Simulation summary

compound  symmetry  case  functional  remark  volume [Å³/atom]  measured
V₂Sn  I4/mmm, #139  +1.5% biaxial strain in the (001) plane  mBEEF  -  16  -
BaCaScTiO6  F-43m  -  r2SCAN  -  13  -
MgCuAgI4  C2  -  GFN1-xTB (tight binding)  -  35  -
In₃S₄  P4̄3m, #215  -  PET-OMat-S (machine-learned potential)  -  29  In3S4 (Fd-3m): volume 22.02 Å³/atom (diffraction)
Pt₇Ni₃  C2/m, #12  spins alternating (010) planes  r2SCAN  -  14  -
BaTeCl₆  C2, #5  -  WC  doubtful  28  -
CuZnHgBSe₄  I4̄, #82  -0.5% uniaxial strain along [100]  HSE06  -  21  -
Ba₂TiO₃H  Immm, #71  -  r2SCAN  -  15  -
C₃₄H₅₄Te₂  P1̄, #2  -  r²SCAN+D3(BJ)  doubtful: the cell isn't fully relaxed  8  -
C₂H₆Cd  P2₁/c, #14  -  r²SCAN+D3(BJ)  -  10  volume 11.16 Å³/atom (150 K, diffraction)
BaCaMg4Sb4  Cmmm  -  PET-OMAD-S (machine-learned potential)  -  28  -
AuTlI₄  C2/m, #12  -  rev-vdW-DF2  -  39  -
RbNaTa₂O₆  Amm2, #38  -  PBEsol  -  13  -
Rb2HgF6  Fm-3m  +0.8% uniaxial strain along [001]  PET-OMat-S (machine-learned potential)  -  20  -
Ag5Al6  Immm  at 6 GPa  PET-OMat-S (machine-learned potential)  doubtful: it relaxed to a cell whose proportions differ from the given one's by over 8%  16  -
BaSrCo₄P₈  P4/mmm, #123  at 12 GPa  SOGGA  -  15  -